First-principles data

formula	space group	method	volume [Å³/atom]	experiment
Ba3 O15 Ta5	P4/mbm	r²SCAN	13.8	-
ordered SrSe$_{0.75}$S$_{0.25}$	R$\bar{3}$m	r2SCAN+rVV10	29.6	-
O2 Pd1 Rh1	R$\bar{3}$m	r²SCAN	12.0	-
K1 Se2 Sm1	R$\bar{3}$m	r2SCAN+rVV10	29.6	-
Cs2 Ir1 Na2 O4	C2/m	r²SCAN	18.3	-
mercury hydroxyfluoride (Hg(OH)F)	P2$_1$2$_1$2$_1$	r²SCAN	12.8	volume 12.59 Å³/atom (diffraction)
europium iron arsenide (EuFe$_2$As$_2$)	I4/mmm	r²SCAN	19.1	volume 18.50 Å³/atom (diffraction)
C2 I1 La1 O6	C2/c	r²SCAN	15.2	-